Calculated properties

## β-Al2TiO5 (Cmcm, No. 63)
DFT-r2SCAN results
unit-cell edge length a: 3.596 Å
length of lattice vector b: 9.348 Å
unit-cell edge length c: 9.665 Å
measured: a = 3.593, b = 9.431, c = 9.637 Å (orthorhombic pseudobrookite type, powder, 300 K, Cmcm setting, time-of-flight neutron diffraction, on the paper's own axes)

## MnPt7 (I4/mmm, No. 139), neutral vacant platinum site (site 1 of 3), 32-atom simulation cell
DFT-PBEsol results
D(E) averaged from about 0.4 eV below to about 0.4 eV above EF: 1.071 states/eV per atom
spin polarization around the Fermi energy: -0.16 %
maximum spin magnetic moment on a single atom: 3.882 Bohr magnetons

## MgSn2As2 (R-3m, No. 166), (11-20) surface, slab thickness = 4.0 Å
rVV10 results
electron affinity: 4.6 eV

## HgNO3I (Pnma)
rVV10 results
me*: 0.70 mₑ